Computed values

PBEsol+DMFT predicts that HfMn8Al3 [P3m1] has a maximum PM-phase persistent d-shell moment of 1.506 μB and a largest instantaneous d-electron local moment of 2.494 μB.
GAM predicts that the point defect N(O) (site 1 of 3) in YCrO4F [C2/m] (1 out of 16) has a total magnetic moment per cell of 1 μB and a maximum atom-resolved spin moment of 0.603 μB.
r2SCAN gives neptunium dihydride (NpH2) [Fm-3m] (remark: not the ground state) a density of electronic states g(E) within roughly 0.2 eV on either side of the Fermi level of 0.985 states/eV per atom, a mean Fermi velocity ⟨v_F⟩ of 1.664 10⁵ m/s, a spin polarisation in the vicinity of the Fermi level of 66.68 % and a maximum atom-resolved spin moment of 3.017 μB.
r2SCAN gives TaSnPt2Se8 [Pm] (remark: doubtful: it includes the strain energy of another functional's geometry) a ΔH_f of -0.53 eV per atom.
r2SCAN predicts that the point defect V(Ti) (q = 0) (next to 6 Al, 6 Pd and 2 Ti) in Ti3Pd2Al2 [R-3m] (28-atom simulation cell, with respect to the elemental phases) has a formation enthalpy of 1.56 eV.
PBEsol predicts that Sc4SbAs3O12 [R3m] has a total (electronic + ionic) dielectric constant of 10.9.
r2SCAN predicts that LaNiFeAl2 [P4/nmm] has a density of electronic states g(E) within roughly 0.4 eV on either side of the Fermi level of 0.831 states/eV per atom, a spin polarisation in the vicinity of the Fermi level of -17.14 % and a maximum atom-resolved spin moment of 2.196 μB.
HSEsol gives rhombohedral LaNiO3 a computed bandgap energy of 0.00 eV. Measurements on it find a band gap of 0 eV (a metal, no gap).